Task: estimate the PBEsol result for NbSb2 (niobium diantimonide) [C2/m, monoclinic].
Answer: volume 22.2 Å³ per atom
When it is measured, the volume is 22.25 Å³/atom (130 K, diffraction).

Q: What does r2SCAN+rVV10 give for CdSnO2 [P4/nmm] (at 1.5 GPa)?
A: The mean electron effective mass is 0.47 electron masses.

Q: What does MACE-MPA-0 (machine-learned potential) give for SnAuDy [P63mc, hexagonal]?
A: The volume is 23.9 Å³ per atom.

Q: What does PBEsol give for NbZrHf2O8 [Amm2, orthorhombic] (+0.75% [100] uniaxial strain)?
A: The lattice constant a is 3.587 Å, the lattice constant b is 7.093 Å, the lattice constant c is 10.20 Å, the density is 8.565 g/cm³, the mean distance to the nearest neighbour is 2.059 Å and the shortest distance from Zr to its first shell of neighbours is 2.078 Å.